Compound & Symmetry & System & Method & Result & lab value \\
\hline
ZnNb2 & P4/nmm & - & DFT (LDA) & average DOS within approximately ±0.2 eV of the Fermi level 0.884 states/eV per atom & - \\
In2AuPd & P4/mmm & - & vdW-DF-cx & average DOS within approximately ±0.2 eV of the Fermi level 0.295 states/eV per atom; avg. Fermi velocity v_F 9.408 10⁵ m/s & - \\
InAl3P3Bi & P3m1 & pressure: 3 GPa & DFT-PBEsol & average DOS within approximately ±0.2 eV of the Fermi level 0.120 states/eV per atom & - \\
RuW7 & C2/m & - & DFT (LDA) & average DOS within approximately ±0.2 eV of the Fermi level 0.749 states/eV per atom & - \\
Hf3Sc2N4 & P-3m1 & - & optB88-vdW & average DOS within approximately ±0.2 eV of the Fermi level 0.315 states/eV per atom & - \\
GaAlPdBa & R3m & keeping the BaPdZnGa lattice & SCAN+rVV10 & average DOS within approximately ±0.2 eV of the Fermi level 0.686 states/eV per atom; avg. Fermi velocity v_F 3.829 10⁵ m/s & - \\
iron monoboride & Cmcm & - & r²SCAN+SOC & average DOS within approximately ±0.2 eV of the Fermi level 0.475 states/eV per atom; max. atomic spin moment m_s 2.038 μB; largest orbital moment magnitude on any atom 0.022 μB & FeB (Pnma): ordered moment 1.1 μB (for Fe, 4 K, magnetisation) \\
B82-AlZr2 & P63/mmc & - & rev-vdW-DF2 & average DOS within approximately ±0.2 eV of the Fermi level 0.935 states/eV per atom & - \\
Ir2GeSb & Pmc21 & - & optB86b-vdW & average DOS within approximately ±0.2 eV of the Fermi level 0.169 states/eV per atom & - \\
GaCuAg4As & P4/mmm & - & optB88-vdW & average DOS within approximately ±0.2 eV of the Fermi level 0.342 states/eV per atom & - \\
ZnCuAgSc & F-43m & - & DFT (r2SCAN) & average DOS within approximately ±0.2 eV of the Fermi level 0.567 states/eV per atom; avg. Fermi velocity v_F 5.458 10⁵ m/s; directionally averaged bare plasma frequency 5.565 eV; direction-averaged ρλ 9.720 10⁻¹⁶ Ω m² & - \\
Pt2Si & P-62m & - & HISS & average DOS within approximately ±0.2 eV of the Fermi level 0.148 states/eV per atom & - \\
Mo6Ta2TiZr & Amm2 & - & optB86b-vdW & average DOS within approximately ±0.2 eV of the Fermi level 0.871 states/eV per atom & - \\
Ag2Al3 & I4/mmm & on the lattice of Ru2Al3 & HISS & average DOS within approximately ±0.2 eV of the Fermi level 0.343 states/eV per atom & - \\
L12 Pt3Co & - & - & DFT (LDA) & average DOS within approximately ±0.2 eV of the Fermi level 1.333 states/eV per atom; avg. Fermi velocity v_F 3.273 10⁵ m/s; degree of spin polarisation around E_F -42.24 %; max. atomic spin moment m_s 1.765 μB & ordered moment 1.64 μB (L1_2 ordered, for Co, bulk, chemically ordered, polarized neutron scattering) \\
InAlZr2 & I4/mmm & - & DFT (r2SCAN) & average DOS within approximately ±0.2 eV of the Fermi level 0.620 states/eV per atom; avg. Fermi velocity v_F 4.809 10⁵ m/s; directionally averaged bare plasma frequency 4.614 eV; in-plane Drude plasma frequency 5.007 eV; c-axis Drude plasma frequency 3.707 eV; direction-averaged ρλ 13.11 10⁻¹⁶ Ω m² & - \\
AlNiAuTi & F-43m & - & BEEF-vdW & average DOS within approximately ±0.2 eV of the Fermi level 0.667 states/eV per atom; avg. Fermi velocity v_F 3.623 10⁵ m/s; directionally averaged bare plasma frequency 4.200 eV; direction-averaged ρλ 11.62 10⁻¹⁶ Ω m² & - \\
SnCuAg & I4mm & - & DFT (LDA) & average DOS within approximately ±0.2 eV of the Fermi level 0.259 states/eV per atom & - \\
WRuAl2 & I4/mmm & on the lattice of WRuNi2 & DFT-PBEsol & average DOS within approximately ±0.2 eV of the Fermi level 0.581 states/eV per atom; avg. Fermi velocity v_F 6.257 10⁵ m/s; directionally averaged bare plasma frequency 7.408 eV; in-plane Drude plasma frequency 7.618 eV; c-axis Drude plasma frequency 6.968 eV; direction-averaged ρλ 6.264 10⁻¹⁶ Ω m² & - \\
Zr2Si & I4/mcm & - & mBEEF & average DOS within approximately ±0.2 eV of the Fermi level 0.461 states/eV per atom & - \\
Al4IrSrSi2 & P4/mmm & keeping the CaIrAl4Si2 lattice & DFT (r2SCAN) & average DOS within approximately ±0.2 eV of the Fermi level 0.182 states/eV per atom & - \\
Pt3Au & Pmmm & keeping the RhPt3 lattice & r²SCAN+rVV10 & average DOS within approximately ±0.2 eV of the Fermi level 1.193 states/eV per atom; avg. Fermi velocity v_F 3.662 10⁵ m/s & - \\
Ti3S2Se3Te & P3m1 & +1.8% shear strain between [11-20] and [1-100] & DFT (LDA) & average DOS within approximately ±0.2 eV of the Fermi level 0.385 states/eV per atom; E(ε) − E(0) 0.948 meV per atom; shearing stress 0.814 GPa & - \\
RuB & P-6m2 & +2% biaxial strain in the (10-10) plane & hybrid DFT (HSE06) & average DOS within approximately ±0.2 eV of the Fermi level 0.207 states/eV per atom; avg. Fermi velocity v_F 8.543 10⁵ m/s; E(ε) − E(0) 17.73 meV per atom; average in-plane normal stress (+ tensile, − compressive) 14.04 GPa & - \\
Al3Pd2Sr & P6/mmm & - & DFT-PBEsol & average DOS within approximately ±0.2 eV of the Fermi level 0.605 states/eV per atom & - \\
TiSc2S4 & Cmmm & - & DFT-PBEsol & average DOS within approximately ±0.2 eV of the Fermi level 0.612 states/eV per atom; Voigt–Reuss–Hill shear modulus 54.44 GPa; isotropic Young's modulus in the Voigt–Reuss–Hill (VRH) scheme 134.3 GPa; Voigt-Reuss-Hill Poisson ratio ν_VRH 0.234; longitudinal wave velocity of the polycrystalline aggregate 6.761 km/s; polycrystalline transverse sound velocity 3.985 km/s & - \\
W3NiB4 & Cm & - & MGGAC & average DOS within approximately ±0.2 eV of the Fermi level 0.328 states/eV per atom & - \\
TiZrGe & I4/mmm & - & vdW-DF2 & average DOS within approximately ±0.2 eV of the Fermi level 0.989 states/eV per atom & - \\
Sc3Rh2In3 & P-62m & - & HSE12s & average DOS within approximately ±0.2 eV of the Fermi level 0.484 states/eV per atom & - \\
SrBa & P-3m1 & - & DFT (r2SCAN) & average DOS within approximately ±0.2 eV of the Fermi level 1.535 states/eV per atom; avg. Fermi velocity v_F 2.137 10⁵ m/s; directionally averaged bare plasma frequency 2.012 eV; in-plane Drude plasma frequency 2.100 eV; c-axis Drude plasma frequency 1.823 eV; direction-averaged ρλ 33.04 10⁻¹⁶ Ω m² & - \\
Y3As2Bi & P-3m1 & - & DFT-PBEsol & average DOS within approximately ±0.2 eV of the Fermi level 0.240 states/eV per atom; Voigt–Reuss–Hill shear modulus 42.43 GPa; isotropic Young's modulus in the Voigt–Reuss–Hill (VRH) scheme 107.0 GPa; single-crystal elastic constant C11 124.6 GPa; single-crystal elastic constant C12 38.79 GPa; single-crystal elastic constant C13 57.69 GPa & - \\
AuNi7 & Fm-3m & - & DFT-PBEsol & average DOS within approximately ±0.2 eV of the Fermi level 1.681 states/eV per atom; degree of spin polarisation around E_F -80.47 %; Voigt–Reuss–Hill shear modulus 92.49 GPa; isotropic Young's modulus in the Voigt–Reuss–Hill (VRH) scheme 243.3 GPa; single-crystal elastic constant C11 295.7 GPa; single-crystal elastic constant C12 181.8 GPa & - \\